First-principles data

We ran DFT-PBEsol on PbNb2O6 in R3m and found that its theoretical smallest direct band-gap energy Eg,dir is 2.41 eV.
When CaAuBF₁₀ in P3, No. 143 is calculated with optB88-vdW, the theoretical smallest direct band-gap energy Eg,dir is 2.15 eV.
When VBa₃O₅ in P4/ncc, No. 130 is calculated with DFT-HSE06, the theoretical smallest direct band-gap energy Eg,dir is 2.52 eV.
We ran DFT-HSE06 on LiCd2Zn2AlS6 in P1 and found that its theoretical smallest direct band-gap energy Eg,dir is 3.42 eV.
When Zn₂TaP₃ in Cmc2₁, No. 36 is calculated with DFT-HSE06, the theoretical smallest direct band-gap energy Eg,dir is 0.90 eV.
We ran DFT-HSE06 on Rb₃S₂H₃Se in P2₁/c, No. 14 and found that its theoretical smallest direct band-gap energy Eg,dir is 4.07 eV and its theoretical Eg^SOC is 3.98 eV.
When alumina in P1̄, No. 2 is calculated with DFT-HSE06, the theoretical smallest direct band-gap energy Eg,dir is 6.70 eV. Measurements on Al2O3 (R-3c) find a band gap of 8.8 eV.
We ran DFT-HSE06 on ZnKH₃ in P2₁2₁2₁, No. 19 and found that its theoretical smallest direct band-gap energy Eg,dir is 5.39 eV.
We ran DFT-HSE06 on BaGa4Se7 in Pmn21 and found that its theoretical smallest direct band-gap energy Eg,dir is 2.70 eV and its theoretical Eg^SOC is 2.63 eV. When BaGa4Se7 (Pc) is measured, the band gap is 2.64 eV and the band gap is 2.91 eV (80 K).
We ran DFT-HSE06 on Zn₈Cd₇GdAsTe₇Se₈ in Cm, No. 8 and found that its theoretical smallest direct band-gap energy Eg,dir is 1.78 eV.
We ran DFT-HSE06 on Y2AlN3 in Pnma and found that its theoretical smallest direct band-gap energy Eg,dir is 2.23 eV and its theoretical Eg^SOC is 2.12 eV.
When Mg₄As₂Te in I4̄m2, No. 119 is calculated with HSE06+D3, the theoretical smallest direct band-gap energy Eg,dir is 2.32 eV, the theoretical Eg^SOC is 2.18 eV, the theoretical density is 3.53 g cm⁻³ and the formation energy with respect to competing phases is 92 meV/atom.